Calculated properties

We ran HSEsol on a neutral vacancy on the Li sublattice (next to 8 Li) in cubic Li3As (Fm-3m, No. 225) (simulation box of 64 atoms) and found that its calculated width of the largest electronic gap close to E_F is 1.480 eV, its calculated HOMO-LUMO gap is 0.000 eV and its max. atomic spin moment m_s is 0.036 Bohr magnetons.
When a (11-20) slab of trigonal HgSiN2 (P3m1, No. 156) (7.8 Å thick film) is calculated with DFT-PBE (remark: doubtful: the cells may differ in a second way, such as a distortion that only some of them made, so their differences needn't come from the stated change), the valence band maximum below the vacuum level is 5.77 eV.
We ran WC on a neutral Zr-on-Te antisite defect in rhombohedral Li2ZrTeO6 (R3, No. 146) (simulation box of 40 atoms) and found that its calculated width of the largest electronic gap close to E_F is 2.784 eV and its calculated HOMO-LUMO gap is 0.000 eV. As measured, undoped Li2ZrTeO6 (R3) has a band gap of 4.06 eV.
When tetragonal ordered Na0.5K0.5Cl (P4/mmm, No. 123) is calculated with MACE-MPA-0 (machine-learned potential), the average volume per atom is 28.6 Å3/atom.
We ran PBE+D3(BJ) on a two-dimensional crystal of monoclinic WReSe4 (Cm, No. 8) (layer number N = 1) and found that its density of states within about 0.2 eV of the Fermi energy is 0.371 states/eV per atom.
We ran DFT-PBE on a neutral vacancy on the In sublattice in tetragonal Ag6InSn (P4/mmm, No. 123) (simulation box of 32 atoms) (remark: doubtful) and found that its density of states within about 0.4 eV of the Fermi energy is 0.301 states/eV per atom.
When the (100) surface of In2SeS (Pmn21) (8.2 Å film) is calculated with DFT-PBEsol, the CBM depth below vacuum is 4.46 eV.
When the (010) surface of TiAl2 (Cmmm) (17.9 Å film) is calculated with DFT (LDA), the surface formation energy is 1.82 J/m^2.
We ran DFT-r2SCAN on gamma-Fe (remark: not the ground state; doubtful) and found that its average volume per atom is 12.3 Å3/atom. As measured, it has a volume of 11.89 Å³/atom (diffraction).
We ran MACE-MPA-0 (machine-learned potential) on a neutral vacancy on the C sublattice in trigonal Na2PdC2 (P-3m1, No. 164) (30-atom cell, μ_i = μ_i(pure element)) and found that its defect formation enthalpy ΔH_f is 2.64 eV.
When a two-dimensional crystal of orthorhombic GeSe (4 layers thick) is calculated with rev-vdW-DF2, the mean nearest-neighbour distance is 2.573 Å, the vertical height h between the lowest and highest atoms is 19.18 Å and the mean interlayer spacing ⟨d⟩ is 5.517 Å.
When a (111) slab of cubic CaF2 (12.7 Å thick film) is calculated with DFT-PBE, the calculated band gap E_g is 6.63 eV. Experimentally, bulk CaF2 (Fm-3m) has a band gap of 12.0 eV (approximate value).
When hexagonal ScAu3 (P63/mmc, No. 194) is calculated with DFT (LDA), the density of states within about 0.2 eV of the Fermi energy is 0.524 states/eV per atom.
We ran DFT (LDA) on monoclinic ordered Hf0.25Zr0.75Si (Pm, No. 6) and found that its heat of formation is -0.99 eV/atom.
We ran BLYP on Pt6Si2Ge (P-6) (remark: doubtful: it includes the strain energy of another functional's geometry) and found that its heat of formation is -0.34 eV/atom.
When the (001) surface of Nb (Im-3m) (16.5 Å film) is calculated with optB86b-vdW (remark: doubtful: it includes the strain energy of another functional's geometry), the surface formation energy is 2.64 J/m^2. Experimentally, Nb (Im-3m) has a mean surface energy of 2.1 J/m² (high temperature, near melting point).
When minrecordite (CaZnC2O6) is calculated with PBE+D3(BJ), the average volume per atom is 10.9 Å3/atom.
We ran DFT (LDA) on a neutral Y vacancy (site 2 of 2) in cubic Y2O3 (Ia-3) (40-atom cell, O-rich) (remark: doubtful: it includes the strain energy of another functional's geometry) and found that its defect formation enthalpy ΔH_f is 4.51 eV.
We ran PBE+D3(BJ) on a two-dimensional crystal of triclinic Zr3Se2S4 (P-1, No. 2) (layer number N = 1) and found that its energy of cleavage is 0.41 J/m^2.
When monoclinic Sc2InN3 (C2/m, No. 12) is calculated with PET-MAD-S 1.6 (machine-learned potential), the average volume per atom is 11.7 Å3/atom.
We ran vdW-DF-cx on Ta on the W site in hexagonal ordered W0.5Mo0.5Se2 (P-6m2, No. 187) (1/4 substitution) (remark: doubtful: it includes the strain energy of another functional's geometry) and found that its ΔE_sub is -0.75 eV.
When the (100) surface of HfGeO4 (Cmmm) (9.7 Å film) is calculated with DFT (LDA), the valence band maximum below the vacuum level is 7.97 eV.
We ran AM05 on Y2Sc4In2CN7 (Fdd2) (far pair) (remark: doubtful: the moment doesn't fit the electron count, so bands are partly filled on this k-mesh) and found that its net spin magnetic moment per cell is 0.714 Bohr magnetons and its max. atomic spin moment m_s is 0.066 Bohr magnetons.
We ran DFT-PBE on a (001) slab of tetragonal LuNi4P2 (P42/mnm, No. 136) (7.1 Å thick film) and found that its density of states within about 0.2 eV of the Fermi energy is 0.867 states/eV per atom.
When C on the N site (next to 3 Mo and 3 W) in hexagonal ordered W0.25Mo0.75N (P-6m2, No. 187) (1/16 substitution) is calculated with DFT-PBEsol, the density of states within about 0.4 eV of the Fermi energy is 0.391 states/eV per atom.
When a (010) slab of monoclinic Ti5Nb (Cm, No. 8) (5.7 Å thick film) is calculated with optB88-vdW, the density of states within about 0.2 eV of the Fermi energy is 1.668 states/eV per atom.
When a (110) slab of tetragonal ordered Mg0.6Zn0.4O (I4/mmm, No. 139) (6.4 Å thick film) is calculated with DFT-PBEsol, the mean nearest-neighbour distance is 2.098 Å, the slab thickness between the outermost nuclei is 4.332 Å and the minimum distance between any two atoms is 2.078 Å.
We ran DFT (LDA) on rock-salt BaS (Fm-3m) and found that its calculated band gap E_g is 1.83 eV. In experiments on it, the band gap is 4.0 eV.
We ran DFT-PBEsol on orthorhombic NbMo (Cmmm, No. 65) and found that its density of states within about 0.2 eV of the Fermi energy is 0.632 states/eV per atom and its avg. Fermi velocity v_F is 7.434 10⁵ m/s.
When a (001) slab of orthorhombic Ni2Ge (Pnma, No. 62) (3.6 Å thick film) is calculated with DFT (LDA) (remark: doubtful), the density of states within about 0.2 eV of the Fermi energy is 0.651 states/eV per atom.
When Nb on the Ti site in trigonal TiAl (P-3m1, No. 164) (1/18 substitution) is calculated with DFT-r2SCAN (remark: doubtful: it includes the strain energy of another functional's geometry), the ΔE_sub is 0.36 eV.
We ran DFT-PBEsol on Zr2Ta5C7 (C2/m) and found that its density of states within about 0.4 eV of the Fermi energy is 0.286 states/eV per atom.